DFT results

- magnesium boron nitride (Mg₃BN₃) (P4/mmm), at 10 GPa: PET-OMAD-S (machine-learned potential) (remark: without LO-TO splitting) top zone-centre optical mode 1794 cm^-1
- NaAlS₂ (R3̄m), in the unit cell of AgAlS₂: r2SCAN+D4 (remark: without LO-TO splitting) top zone-centre optical mode 499 cm^-1
- Cd₂SnS₂Te (P3m1), in the unit cell of Cd₂ZnS₂Te: PET-OMAD-S (machine-learned potential) (remark: without LO-TO splitting) top zone-centre optical mode 325 cm^-1
- BeZnTe₂ (Pmn2₁), +2.4% uniaxial strain parallel to [001]: PBEsol (remark: without LO-TO splitting) top zone-centre optical mode 484 cm^-1
- MoRu5 (P-62m): PBEsol (remark: without LO-TO splitting) top zone-centre optical mode 244 cm^-1
- Ag₂GaBS₄ (I4̄): PET-OMAD-S (machine-learned potential) (remark: without LO-TO splitting) top zone-centre optical mode 607 cm^-1
- CrCu₂Pd (P4/mmm): MACE-MPA-0 (machine-learned potential) (remark: without LO-TO splitting) top zone-centre optical mode 233 cm^-1
- hexagonal molybdenum phosphide, +1.6% uniaxial strain parallel to [11̄00]: rVV10 (remark: without LO-TO splitting) top zone-centre optical mode 386 cm^-1; vs experimental value: unstrained MoP (P-6m2): highest zone-centre phonon 409 cm⁻¹ (single crystal, Raman at room temperature)